DFT results

Calculations on tetragonal Mg$_{3}$In$_{2}$Bi (P4/mmm) with r2SCAN yield a heat of formation of -0.1 eV/atom.
Calculations on Fe3Pt (Cmcm) with r2SCAN yield a DOS at E$_{F}$ with SOC of 0.62 per eV per atom and a cohesive energy with SOC of 4.90 eV/atom.
With r2SCAN+rVV10, we obtain for orthorhombic Cs$_{3}$Zn(NO$_{3}$)I$_{4}$ (Pnma) an electric field gradient V$_{zz}$ at Zn of 0.98 ×10²¹ V/m², a quadrupole asymmetry parameter for zinc of 0.35, a size of the Zn NMR quadrupolar coupling C$_{Q}$ of 2.89 MHz, a highest nuclear quadrupole resonance frequency of zinc of 0.847 MHz, an electric field gradient V$_{zz}$ at N of -0.159 ×10²¹ V/m² and a quadrupole asymmetry parameter for nitrogen of 0.15.
Calculations on orthorhombic La$_{2}$YPd$_{2}$AgIn$_{3}$ (Amm2) with r2SCAN yield a R at λ = 450 nm of 48 %, a R at λ = 550 nm of 55 %, a R at λ = 633 nm of 54 % and a R at λ = 650 nm of 54 %.
Calculations on Rb3Ag2NpBr9 (P-3m1) with r2SCAN+U yield an energy above the hull (EAH) of 38 meV per atom and a mass density of 4.45 g/cm^3.
Calculations on orthorhombic Ca$_{2}$MgBiSb (Cmc2$_{1}$) with r2SCAN+rVV10 yield a pressure derivative of the band gap of -158 meV/GPa, a calculated dE_g/d ln V of 5.31 eV, a calculated a$_{V}$ (lowest direct gap) of 4.57 eV and an incompressibility K of 33.6 GPa.
With r2SCAN, we obtain for orthorhombic BaPt$_{2}$Si$_{2}$ (Fddd) a lightness (L*) of 79, a CIELAB a* of -1, a color parameter b* of 11 and a CIELAB chroma C* of 11.
With r2SCAN+rVV10 shifted to the HSE06 gap, we obtain for monoclinic Tl$_{2}$Hg$_{2}$PdCl$_{8}$ (C2/m) an energy at which direct absorption first reaches 1 per micrometre of 3.93 eV, a calculated absorption onset energy minus bandgap of 1.01 eV, an energy at which direct absorption first reaches 10 per micrometre of 4.38 eV, a direct absorption coefficient at 589 nm of 0.00 per μm and an ideal solar cell efficiency η (thickness L = 0.5 μm, direct absorption) of 1.4 %.
With r2SCAN, we obtain for hexagonal CaLaPd$_{6}$ (P-6m2) a Ca 3d PDOS at E$_{F}$ (states/eV/Ca atom) of 0.23, a La 5d PDOS at E$_{F}$ (states/eV/La atom) of 0.39, a La 4f PDOS at E$_{F}$ (states/eV/La atom) of 0.037 and a Pd 4d PDOS at E$_{F}$ (states/eV/Pd atom) of 0.14.
Calculations on monoclinic Cs$_{4}$PuCl$_{7}$ (C2/m) with r2SCAN+rVV10 shifted to the HSE06 gap yield a refractive index n for 589 nm light polarised at 20° to the c axis of 1.57, a refractive index n along [010] at λ = 589 nm of 1.58 and a n (λ = 589 nm, E at 34° to a) of 1.58.
Calculations on La2NbPt3Ge4 (P-4m2) with r2SCAN yield a Drude plasma frequency of 3.24 eV, an RMS Fermi velocity of 4.90 ×10⁵ m/s, a λ × ρ$_{0}$ of 26.4 ×10⁻¹⁶ Ω m², a smallest principal plasma frequency of 0.97 eV, a plasma frequency along the direction where it is highest of 3.91 eV and a best-axis ρλ of 18.3 ×10⁻¹⁶ Ω m².
With r2SCAN+rVV10, we obtain for orthorhombic La$_{4}$InSbN (Cmcm) an occupation n_2p per N atom of 3.9 and a mean energy of the filled nitrogen 2p states measured from the Fermi level of -3.20 eV.
With r2SCAN+rVV10, we obtain for cubic ordered GaSb$_{0.75}$As$_{0.25}$ (P-43m) a m$_{e}$* of 0.14 m_0.
Measurements on GdInO3 (P63cm) find a volume of 14.27 Å³/atom (273 K, diffraction). Calculations on GdInO3 (Pnma) with r2SCAN yield an average volume per atom of 13 A^3/atom.
With r2SCAN shifted to the HSE06 gap + SOC, we obtain for monoclinic NaPb$_{2}$ScCl$_{8}$ (P2/m) a refractive index n for 589 nm light polarised at 35° to the c axis of 1.98, a refractive index n along [010] at λ = 589 nm of 1.99 and a n (λ = 589 nm, E at 35° to a) of 1.99.
With r2SCAN, we obtain for monoclinic NiPt (Cm) a product of resistivity and electron mean free path along the least favourable axis of 13.8 ×10⁻¹⁶ Ω m² and a transport spin polarisation of 36 %.
With r2SCAN, we obtain for orthorhombic KN$_{5}$ (Pnma) a pressure derivative of the band gap of -26.2 meV/GPa, a calculated dE_g/d ln V of 0.46 eV, a calculated a$_{V}$ (lowest direct gap) of 0.40 eV and an incompressibility K of 17.4 GPa.
With r2SCAN, we obtain for cubic Cu$_{4}$AgBi (F-43m) a DOS at E$_{F}$ with SOC of 0.16 per eV per atom.
Calculations on tetragonal Fe$_{2}$CoNiN (P4/mmm) with r2SCAN yield an imaginary part of the interband dielectric function at 3 eV of 13 and an imaginary part of the interband dielectric function at 5 eV of 9.1.
With r2SCAN, we obtain for Mg5Al2 (Ibam) an avg. Bader charge (Mg) of 1.38 e and an avg. Bader charge (Al) of -3.45 e.
With HSE06, we obtain for monoclinic KCdMnCl$_{6}$ (C2/c) a calculated energy band gap of 1.9 eV.
With r2SCAN+U+rVV10, we obtain for CsNaWBr6 (P-31c) an occupation n_5p per Cs atom of 6.0, an occupied Cs 5p band centre relative to the VBM of -7.20 eV, an occupation n_5d per W atom of 4.3, an occupation n_4p per Br atom of 5.5 and an occupied Br 4p band centre relative to the VBM of -1.84 eV.
With r2SCAN, we obtain for B2 EuCd a reflection dip wavelength λ$_{dip}$ of 570 nm and a dip reflectance of 44 %.
Calculations on monoclinic MgFeF$_{4}$ (C2/c) with r2SCAN+U yield a mean Fe spin moment together with the spin it induces in its surroundings of 4 μ_B.